Calculated properties

Compound & Space group & Case & lab value & Functional & Result \\
\hline
ordered AlP0.6As0.4 & I-4m2 & -2.25% (110) biaxial strain & - & rSCAN & theoretical band-gap energy 1.57 eV \\
ordered Hg0.5Mg0.5Se0.5Te0.5 & R3m & - & - & GGA-PBE & arithmetic mean of the Voigt and Reuss shear moduli 13.68 GPa; E_VRH 36.59 GPa; c11 62.95 GPa; c12 30.01 GPa; c13 23.45 GPa \\
Ca2GeO4 & P6_3mc & - & - & MACE-MPA-0 (machine-learned potential) & E − E(P21/c) 266.7 meV atom⁻¹ \\
AlB2P2N & P3m1 & - & - & GGA-PBE & formation enthalpy -0.07 eV atom⁻¹ \\
ordered W0.5Mo0.5S2 & P-6m2 & - & W0.5Mo0.5S2 (alloy, P63/mmc): band gap 1.4 eV (photoluminescence at ambient conditions) & HSE06@PBE & theoretical band-gap energy 1.28 eV \\
ordered In0.5Ga0.5P0.5As0.5 & Pmm2 & - & - & GGA-PBEsol & transverse acoustic velocity vT in polycrystalline form 2.691 km/s; Debye temperature (elastic) 309.3 K \\
MoGeSi & I4mm & -1.5% (001) biaxial strain & - & PET-OMAD-S (machine-learned potential) & V/N 13.7 Å³/atom \\
ordered Mg0.75Zn0.25O & C2/c & - & - & RPBE & V/N 10.2 Å³/atom \\